First-principles data

Within GGA-PBE, Ga2AlN3 (P3m1) (P3m1-ordered, unlike-pair fraction 33%) (remark: doubtful: it includes the strain energy of another functional's geometry) is found to have a ΔE relative to the P63mc configuration of -0.059 meV per atom.
Within PET-OMat-S+D3(BJ) (machine-learned potential), scandium nitride (ScN) (F-43m) (in the InN lattice) (remark: without LO-TO splitting) is found to have a highest optical phonon frequency at Γ of 423 cm-1. Measurements on ScN (Fm-3m) find a highest zone-centre phonon of 340.7 cm⁻¹ (film, spectroscopic ellipsometry).
Within PBE+D3(BJ), WMo2ReS8 (P-6m2) is found to have a formation enthalpy of -0.85 eV/atom.
ordered Ge0.5Si0.5O2 (R-3m) was studied in HSE06@PBE, where its calculated minimum direct band gap equals 5.623 eV.
TaMo3N4 (P2/m) was studied in GGA-PBE, where its average DOS within approximately ±0.2 eV of the Fermi level equals 0.490 states/eV per atom.
rock-salt scandium antimonide (Fm-3m) was studied in GGA-PBE, where its bulk modulus equals 67 GPa. In the lab, it shows a bulk modulus of 58 GPa.
ordered GaHf0.5Zr0.5P2F (Imm2) (at a pressure of 8 GPa) was studied in GGA-PBEsol (remark: doubtful), where its d_min(F–first shell) equals 1.992 Å.
HfS2 (P-3m1) (on the lattice of HfSe2) was studied in DFT-LDA (remark: without LO-TO splitting), where its highest optical phonon frequency at Γ equals 311 cm-1. When unstrained HfS2 (1T, P-3m1) is measured, the highest zone-centre phonon is 340.2 cm⁻¹ (300 K, Raman scattering).
cubic cesium lead bromide (Pm-3m) (biaxial ε∥ = +2%, (111) plane) was studied in PET-OMat-S (machine-learned potential), where its ΔE vs. the undeformed cell equals 1.967 meV per atom and its direction-averaged in-plane stress σip (positive for tension) equals 0.368 GPa.
Fe3Pt2Pd3 (P-4m2) (in the Fe3Pt2Ni3 lattice) was studied in GGA-PBE, where its magnetization M equals 1.25 μB/atom.
Within PBE0, antifluorite Rb2S (Fm-3m) is found to have a calculated minimum direct band gap of 4.327 eV.
CaCrP (I41md) was studied in GGA-PBE, where its maximum local spin moment equals 3.220 μ_B.
ordered Si0.5Ge0.5 (P3m1) (+1.5% strain along [0001], no Poisson relaxation) was studied in PET-OMat-S (machine-learned potential), where its ΔE vs. the undeformed cell equals 2.520 meV per atom and its axial stress under uniaxial loading (tensile positive) equals 2.397 GPa.
Within PET-OMAD-S (machine-learned potential), ordered Mg0.5Zn0.5O (R-3m) (-2% uniaxial deformation along [0001]) is found to have a mean atomic volume of 9.4 Å^3/atom.
Within GGA-PBEsol, a two-dimensional crystal of germanium monosulfide (GeS) (biaxially strained in plane by +1.2%) (remark: doubtful) is found to have an electron effective mass of 0.19 m_0.
KInHf2Se6 (Amm2) was studied in PET-OMat-S (machine-learned potential) (remark: without LO-TO splitting), where its highest optical phonon frequency at Γ equals 251 cm-1.